First-principles data

[optB88-vdW] beta-hafnium nitride chloride: V/N = 17.2 Å^3/atom
[SevenNet-l3i5 (machine-learned potential)] KCsHCl (P4mm, no. 99), uniaxial strain ∥ [001]: -1.2%: V/N = 33.8 Å^3/atom
[GGA-PBEsol] FeTeSe (Pmn21, no. 31), uniaxial strain ∥ [010]: -1.5%: V/N = 18.0 Å^3/atom
[GGA-PBEsol] Mg2SnCdS4 (P4/mmm): V/N = 19.8 Å^3/atom
[GGA-PBE] SnPbRb2I6 (P4/mmm, no. 123): V/N = 50.9 Å^3/atom
[r²SCAN] AlGa2Sb3 (Pm, no. 6), uniaxial strain ∥ [001]: +1%: V/N = 29.3 Å^3/atom
[PBE+U] FeBaBO4 (Cccm, no. 66): V/N = 17.1 Å^3/atom
[GGA-PBE] FeNi3 (C2/m, no. 12): V/N = 11.1 Å^3/atom; vs expt.: FeNi3 (Pm-3m): volume 11.14 Å³/atom (diffraction)
[PBE+D3] wurtzite indium antimonide: V/N = 35.9 Å^3/atom; vs expt.: InSb (F-43m): volume 33.85 Å³/atom (diffraction)
[r²SCAN] KNiPS4 (P42/mnm), +1% biaxial strain in the (001) plane: V/N = 26.9 Å^3/atom
[GGA-PBEsol] BaPt3O6 (Cmmm): V/N = 12.9 Å^3/atom
[PET-MAD-S 1.6 (machine-learned potential)] RuTiO3 (R3c, no. 161), under 2.5 GPa (remark: doubtful: it relaxed to a cell whose proportions differ from the given one's by over 8%): V/N = 10.2 Å^3/atom
[GGA-PBEsol] VTiGe2Si2 (F222, no. 22): V/N = 14.0 Å^3/atom
[PW91] WMoO6 (P4mm): V/N = 14.4 Å^3/atom
[PET-OMAD-S (machine-learned potential)] La4InSnSi4 (P4/m), at 4.5 GPa: V/N = 22.7 Å^3/atom
[GGA-PBE] NbLa3O7 (Cmcm, no. 63), +2% isotropic strain within the (001) plane: V/N = 15.6 Å^3/atom; vs expt.: unstrained NbLa3O7 (Cmcm): volume 15.01 Å³/atom (diffraction)
[Tersoff (force field)] Ge7Si (R3, no. 146): V/N = 20.6 Å^3/atom
[MEAM (force field)] MnFe2Ni3 (P2/m), +2% biaxial strain in the (001) plane: V/N = 11.8 Å^3/atom
[GGA-PBEsol] Si4C (Cm, no. 8) (remark: doubtful: it relaxed to a cell whose proportions differ from the given one's by over 8%): V/N = 15.7 Å^3/atom
[GFN1-xTB (tight binding)] Al2InAs3 (P3m1, no. 156), -1% isotropic strain within the (0001) plane: V/N = 22.9 Å^3/atom
[GGA-PBEsol] Fe2Si3 (P-4c2, no. 116), uniaxial strain ∥ [100]: +1.5%: V/N = 11.7 Å^3/atom
[MACE-MPA-0 (machine-learned potential)] PtSr2SeO6 (I4/m, no. 87): V/N = 13.2 Å^3/atom
[GGA-PBE] Bi3AlN4 (P-43m): V/N = 18.2 Å^3/atom
[GGA-PBEsol] Li4NCl (R-3m), -3% biaxial strain in the (0001) plane: V/N = 11.7 Å^3/atom